DFT results

HSE06 predicts that Au3AgLi4O4 in C2/m, No. 12 (remark: without LO-TO splitting) has a top optical phonon of 540 cm⁻¹.
HSE06 gives hcp gold in P63/mmc, No. 194 (uniaxial [11-20] strain of +0.5%) a calculated band gap of 0.00 eV. In the lab, unstrained Au (Fm-3m) shows a band gap of 0 eV (a metal, no gap).
PBEsol predicts that LaCu2InO4 in P-3m1 (+3% biaxial strain in the (0001) plane) has a volume of 16.4 Å³ per atom.
r²SCAN-L predicts that gamma-CuTi in P4/nmm, No. 129 ((110) biaxial strain, ε_∥ = +3%, ε_⊥ = 0) has a calculated band gap of 0.00 eV.
HISS predicts that MgHg3ZnTe5 in R3m (at 6 GPa) has a calculated band gap of 1.24 eV.
r2SCAN predicts that MgMn4Sn in F-43m has a density of 7.654 g/cm³, a mean distance to the nearest neighbour of 2.541 Å, a lattice constant a of 6.803 Å and a mean distance from the Mn site to its 6 nearest neighbours of 2.405 Å.
HSE06 gives Rh4SbAs3Se4 in R3 an energy of formation of -0.78 eV per atom.
HSE06 predicts that Hf4C in Pm-3m, No. 221 has a lowest optical phonon at the zone centre (negative if imaginary) of -70.19 cm⁻¹.
PBEsol gives PdNa2F3Br in Amm2, No. 38 a volume of 16.5 Å³ per atom.
PBEsol gives ZnAlAsS in R3m (remark: doubtful) a mean electronic relative permittivity of 7.747 and a long-wavelength refractive index (mean over directions) of 2.783.
r2SCAN gives TaTiLaO6 in P-31c, No. 163 (+0.5% equibiaxial strain in (0001)) an energy relative to the unstrained cell of 0.668 meV/atom and a mean in-plane stress, positive in tension of 1.576 GPa.
PBEsol gives Zn5S3Te2 in R3m a shear modulus (Hill average) of 28.78 GPa, a Young's modulus (Hill average) of 74.95 GPa, an elastic constant C11 of 107.2 GPa, an elastic constant C12 of 41.59 GPa and an elastic constant C13 of 37.38 GPa.